{"compound": "Nb2CSi", "space_group": "Pmc21", "method": "PBEsol", "D(E) averaged from about 0.2 eV below to about 0.2 eV above EF [states/eV per atom]": 0.367}
{"compound": "orthorhombic PtRu11", "space_group": "No. 25", "system": "+0.75% [100] uniaxial strain", "method": "PBE", "average volume per atom [A^3/atom]": 14.0}
{"compound": "CdMnPI", "space_group": "Cm", "system": "+2% biaxial strain in the (001) plane, other dimensions held", "method": "PBEsol", "net spin moment [μB/atom]": 0.00}
{"compound": "hexagonal CSi", "space_group": "No. 194", "system": "-2% [11-20] uniaxial strain", "method": "r2SCAN", "D(E) averaged from about 0.2 eV below to about 0.2 eV above EF [states/eV per atom]": 0.103}
{"compound": "trigonal In4SSeTe2", "space_group": "No. 156", "system": "-4.5% (0001) biaxial strain", "method": "PBE0", "theoretical electronic band gap [eV]": 1.58}
{"compound": "cubic AlHfPdZr", "space_group": "No. 216", "method": "PET-OMat-S (machine-learned potential)", "average volume per atom [A^3/atom]": 18.7}
{"compound": "B2 AuZn", "space_group": "Pm-3m", "method": "PBEsol", "average volume per atom [A^3/atom]": 15.3, "measured": "volume = 15.58 Å³/atom (diffraction)"}
{"compound": "Pt3NiTi2Si2", "space_group": "Pm", "method": "SevenNet-l3i5 (machine-learned potential)", "formation energy per atom [eV/atom]": -0.73}
{"compound": "trigonal MoSe6SnV", "space_group": "No. 156", "method": "LDA", "largest local spin magnetic moment μ_spin [Bohr magnetons]": 1.018}
{"compound": "hcp Pd", "space_group": "P63/mmc", "system": "+2.25% shear strain between [1-100] and [0001]", "method": "GFN1-xTB (tight binding)", "remark": "without LO-TO splitting", "ω_max(Γ) [cm^-1]": 182}
{"compound": "cassiterite (O2Sn)", "system": "+3% (001) biaxial strain", "method": "PW91", "softest optical mode frequency at q = 0 (negative if unstable) [cm^-1]": 93.14}
{"compound": "trigonal La2O3", "space_group": "No. 164", "system": "-1.2% (10-10) biaxial strain", "method": "LDA", "average volume per atom [A^3/atom]": 15.4, "measured": "unstrained La2O3 (Ia-3): volume = 18.62 Å³/atom (diffraction)"}
{"compound": "LiOH", "space_group": "P4/nmm", "system": "-2% biaxial strain in the (001) plane", "method": "PET-OMat-S+D3(BJ) (machine-learned potential)", "average volume per atom [A^3/atom]": 8.2, "measured": "unstrained LiOH (P4/nmm): volume = 9.08 Å³/atom (diffraction)"}
{"compound": "rhombohedral I4PbSn", "space_group": "No. 166", "system": "(0001) biaxial strain, ε∥ = +1.5%, ε⊥ = 0", "method": "HSE06", "theoretical smallest direct gap [eV]": 2.569}
{"compound": "beta-tin Si", "space_group": "I41/amd", "method": "LDA (VWN)", "D(E) averaged from about 0.2 eV below to about 0.2 eV above EF [states/eV per atom]": 0.354, "Fermi-surface average of vF [10⁵ m/s]": 12.67}
{"compound": "monoclinic CoIr2NiSi4", "space_group": "No. 6", "method": "PBEsol", "theoretical electronic band gap [eV]": 0.00}